Computed values

hexagonal Ni5Ca (P6/mmm), with the lattice vectors of GdNi5
functional: DFT (PBEsol)
magnetic moment per atom: 0.35 μB per atom

tetragonal AlCuCoRu (P4mm), shear strain of +3% between the [001] and [110] directions
functional: hybrid DFT (HSE06)
remark: doubtful: the cells may be in different spin or electronic states, so their differences needn't come from the stated change
magnetic moment per atom: 0.64 μB per atom

hexagonal SnMn3 (P63/mmc), shear strain of +2.4% between the [0001] and [1-100] directions
functional: HISS
magnetic moment per atom: 2.79 μB per atom

tetragonal PtCr3N (P-4m2)
functional: HSE12
magnetic moment per atom: 0.00 μB per atom

tetragonal FePdCuF6 (P42nm)
functional: DFT (r2SCAN)
magnetic moment per atom: 0.38 μB per atom

monoclinic gadolinium niobate (C2/c)
functional: DFT (r2SCAN)
magnetic moment per atom: 1.17 μB per atom

trigonal iron thiogallate, FM
functional: rev-vdW-DF2
magnetic moment per atom: 0.55 μB per atom

cubic neptunium arsenide (Fm-3m)
functional: PBEsol+SOC
magnetic moment per atom: 1.61 μB per atom

tetragonal PrSCl (P4/nmm)
functional: DFT (LDA)
magnetic moment per atom: 0.67 μB per atom

Cr2Al (P-3m1), spins parallel
functional: DFT (PBEsol)
magnetic moment per atom: 0.00 μB per atom

triclinic CrAlCa2F10 (P-1)
functional: DFT (PBEsol)
magnetic moment per atom: 0.21 μB per atom

trigonal CuCa2PbSi2O8 (P-3m1)
functional: hybrid DFT (HSE06)
magnetic moment per atom: 0.07 μB per atom

cubic CoTaSi (F-43m), with the lattice vectors of WCoSi
functional: DFT (LDA)
magnetic moment per atom: 0.00 μB per atom

Co3Pd2Pt3 (P3m1)
functional: AM05
magnetic moment per atom: 0.93 μB per atom

orthorhombic NiCo3Ir (Imm2), (010) biaxial strain, ε = +2%
functional: hybrid DFT (HSE06)
magnetic moment per atom: 0.00 μB per atom

MnNi2Sb (P4/mmm)
functional: SOGGA11
magnetic moment per atom: 0.00 μB per atom
measured: MnNi2Sb (Fm-3m): saturation moment per atom 0.8175 μB (low-temperature magnetization)

Ag2CoSnS4 (I-4), -1% biaxial strain in the (001) plane
functional: HSEsol
magnetic moment per atom: 0.00 μB per atom

monoclinic C14H24N2NiO15P4 (C2/c), under 1 GPa pressure
functional: M08-SO
magnetic moment per atom: 0.03 μB per atom

tetragonal GaNiPd2 (P4/mmm)
functional: DFT (PBEsol)
magnetic moment per atom: 0.14 μB per atom

tetragonal Ni3PtFe2 (P4/mmm)
functional: TM
magnetic moment per atom: 1.26 μB per atom

tetragonal chromium(II) oxide (P42/mmc), with the lattice vectors of CuO
functional: DFT (r2SCAN)
magnetic moment per atom: 1.68 μB per atom

orthorhombic CoFeMn2 (Imm2)
functional: HSE03
magnetic moment per atom: 2.88 μB per atom

Y2MnS4 (Fd-3m), +3% uniaxial strain along [001]
functional: DFT (PBEsol)
magnetic moment per atom: 0.71 μB per atom

tetragonal Ni6CoSb (P4/mmm), (110) plane strained biaxially by +1%, remaining dimensions unchanged
functional: GAM
magnetic moment per atom: 0.56 μB per atom